According to DFT (r2SCAN), tetragonal Ca-Nb-Ga compound CaNb6Ga in P4/nmm has a formation energy of -0.02 eV/atom.
According to DFT (r2SCAN), orthorhombic scandium germanide (Sc2Ge5) in Cmcm has a volume of 20.1 Å³/atom.
At the DFT (r2SCAN) level, monoclinic zirconium silicate in P2/c shows a shear modulus of 119 GPa and a Young's modulus of 305 GPa. In the lab, ZrSiO4 (zircon, I41/amd) shows a shear modulus of 109 GPa (single crystal, 298 K, isotropic average, nonmetamict) and a Young's modulus of 165 GPa (ceramic, 298 K).
At the DFT (r2SCAN) level, the (102) facet of anticotunnite lithium oxide shows a surface energy of 0.92 J/m2.
At the DFT (r2SCAN) level, CuBS2 in P-4m2 shows a density of 4.08 g/cm³ and a cohesive energy of 4.35 eV/atom.
According to DFT (r2SCAN), MgSi3 in P21/m has a magnetic moment of 0.00 μB/atom.
According to a study of an altermagnet's splitting in HSE06 (with r²SCAN+U's k-mesh correction), monoclinic cobalt manganese fluoride (Co3MnF12) in C2/c (remark: from a coarse k-mesh) has a mean altermagnetic splitting in HSE06 of 0.160 eV.
According to DFT (r2SCAN), the (110) facet of tetragonal LiBSe2O8 in P-4 has a surface energy of 0.39 J/m2.
According to DFT (r2SCAN), the (10-10) facet of hexagonal molybdenum rhenium carbide (MoRe3C2) in P-6m2 has a surface energy of 3.51 J/m2.
At the r²SCAN+rVV10 level, Cu2Ga2TaSe5 in P-3m1 shows a magnetic moment of 0.00 μB/atom.
At the r²SCAN+U level, tetragonal Fe2O(PO4) in I41md shows a largest altermagnetic splitting of 0.56 eV, a mean altermagnetic splitting of 0.209 eV and a lead of the best altermagnetic order over the best other of 24.1 meV per magnetic atom.
At the r²SCAN+rVV10 level, hexagonal molybdenum phosphide (Mo20P13) in P-6 (non-spin-polarized) shows a formation energy of -0.51 eV/atom.
At the r²SCAN+U level, monoclinic NiTiSiO5 in P21/c shows a largest atomic moment of 1.65 μB, a magnetisation of 0.00 T and a lead of parallel spins over the best other order of -2 meV per magnetic atom.
According to hybrid DFT (HSE06), tetragonal zinc manganese oxide (ZnMn4O5) in I-4 has a computed least direct gap of 1.87 eV, a density of 4.69 g/cm³ and an energy above competing phases of 14 meV/atom.
According to DFT (r2SCAN), the (11-21) facet of trigonal bismuth gallium oxide (BiGaO3) in P31 has a surface energy of 1.00 J/m2.
At the r²SCAN+DMFT at 600 K with a fixed double counting, paramagnetic level, cubic Ti-Mn-In compound Ti7Mn8In in Pm-3m (double counting: fixed, bands: r2scan, kelvin: 600) shows a paramagnet's gap by DMFT of 0.0 eV, a paramagnet's largest lasting local moment along one axis by DMFT of 0.94 μB and a largest instantaneous local moment along one axis by DMFT of 2.15 μB.
According to r²SCAN+rVV10, monoclinic vanadium nickel antimonide (V3NiSb5) in P21 has a largest atomic moment of 2.12 μB, a magnetisation of 0.00 T, a size of the spin polarisation at Fermi level of 0.00 % and a lead of parallel spins over the best other order of -192 meV per magnetic atom.
According to G0W0 from HSE06 with spin-orbit coupling, Sb2Te3 in P-3m1 has an inversion energy by G0W0 (negative if inverted) of 0.10 eV and a margin of the class by G0W0 of 0.10 eV.
According to r²SCAN+U, monoclinic silver titanium oxide (AgTiO2) in C2/m has a volume of 13.0 Å³/atom.
At the DFT (r2SCAN) level, cubic Ti-Mn-Al compound Ti3Mn4Al in Im-3m shows a magnetic moment of 0.62 μB/atom.
At the r²SCAN+U level, orthorhombic iron(II,III) oxide in Imma shows a magnetisation of 0.62 T. In the lab, Fe3O4 (spinel, Fd-3m) shows a saturation magnetisation of 0.6 T (298 K).
At the DFT (PBEsol) level, the (221) facet of Cr3Si-type triniobium aluminide shows a work function of 3.96 eV.
According to DFT (r2SCAN), Ti4Mo2Fe7 in R-3m has a largest atomic moment of 2.54 μB, a magnetisation of 0.72 T and a size of the spin polarisation at Fermi level of 18 %.
According to r²SCAN+rVV10, orthorhombic palladium telluride (Pd5Te3) in Pmmn has a magnetic moment of 0.00 μB/atom.
According to DFT (r2SCAN), Zr18O11 in Cmc21 (no spin) has a volume of 15.2 Å³/atom.
At the DFT (r2SCAN) level, the (100) facet of orthorhombic ordered Sr0.5Ca1.5PbSnPo3Te in Fmmm shows a surface energy of 0.34 J/m2.
At the DFT (r2SCAN) level, hexagonal iron cobalt silicide (FeCoSi) in P-62m shows a shear modulus of 102 GPa and a Young's modulus of 262 GPa.
According to a search for other structures (r²SCAN, from learned potentials' guesses), MnCo3 in Fm-3m has a height above the crystal of the lowest other structure that a search finds of -30 meV per atom.
At the r²SCAN+U level, monoclinic nickel niobium oxide (Ni3NbO6) in C2/c (remark: the magnetic order is undecided) shows a largest atomic moment of 1.68 μB, a magnetisation of 0.11 T and a lead of parallel spins over the best other order of -25 meV per magnetic atom.
At the a learned potential, on a structure that the potential relaxed and DFT didn't level, CoAgAs in F-43m shows a volume by a learned potential, on a structure that it relaxed and DFT didn't of 16.22 Å³ per atom, a formation energy by a learned potential, on a structure that it relaxed and DFT didn't of 0.225 eV per atom and an energy above rivals by a learned potential, on a structure that it relaxed and DFT didn't of 451 meV per atom.
At the r²SCAN+rVV10 level, rhombohedral Ca2RuO3(OH)3 in R3 shows a largest atomic moment of 1.47 μB, a magnetisation of 0.00 T and a lead of parallel spins over the best other order of -1 meV per magnetic atom.
At the r²SCAN+U+rVV10 level, monoclinic ferric oxide in C2/m shows a volume of 11.1 Å³/atom. Experiment gives Fe2O3 (R-3c) a volume of 10.06 Å³/atom (diffraction).